compound & symmetry & observed & method & cell volume per atom [A^3/atom] \\
\hline
Al2Ga3InN6 & Cm & - & GGA-PBE & 12 \\
ordered In0.25Ga0.75P & P3m1 & - & SevenNet-0 (machine-learned potential) & 22 \\
Mg6S2Se3Te & Pm & - & MACE-MPA-0 (machine-learned potential) & 27 \\
AlGa2ScN4 & P-42m & - & GGA-PBEsol & 12 \\
PbSnGe2Si20 & P1 & - & PET-OMat-S (machine-learned potential) & 22 \\
Au2K10AsP3 & P3m1 & - & GGA-PBEsol & 32 \\
Ba2PdO3 & Immm & volume = 17.39 Å³/atom (diffraction) & GGA-PBE & 18 \\
ZrHfSO3 & Amm2 & - & GGA-PBE & 15 \\
Cs2Pt3S4 & Fmmm & volume = 26.22 Å³/atom (diffraction) & GGA-PBEsol & 26 \\
L12 PdCo3 & - & - & rSCAN & 12 \\
TiZrBa2O6 & Fm-3m & - & SevenNet-l3i5 (machine-learned potential) & 14 \\
RuCo6 & C2/m & - & GGA-PBEsol & 11 \\
HgCdSTe & R3m & - & SevenNet-0 (machine-learned potential) & 32 \\
HfZr2GeO8 & I-4 & - & GGA-PBEsol & 11 \\
Cs2RbSn3I9 & P-3m1 & - & PET-OMAD-S (machine-learned potential) & 46 \\
GaLuO3 & R3c & - & r²SCAN & 11 \\
BAlAs2 & P3m1 & - & SevenNet-0 (machine-learned potential) & 18 \\
nitratine (NaNO3) & - & volume = 12.48 Å³/atom (293 K, diffraction) & MACE-MPA-0+D3(BJ) (machine-learned potential) & 13 \\
ordered Ga0.5Al0.5P & P-4m2 & - & PET-MAD-S 1.6 (machine-learned potential) & 20 \\
CuNi & P-6m2 & - & GGA-PBEsol & 11 \\
B1 InN & - & InN (P63mc): volume = 15.39 Å³/atom (diffraction) & GGA-PBEsol & 13 \\
PtPI & P3m1 & - & PBE+D3(BJ) & 21 \\
Cr3AlCd2S8 & R-3m & - & PET-OMat-S (machine-learned potential) & 20 \\
ordered CdTe0.25S0.75 & P-43m & - & Stillinger-Weber (force field) & 27 \\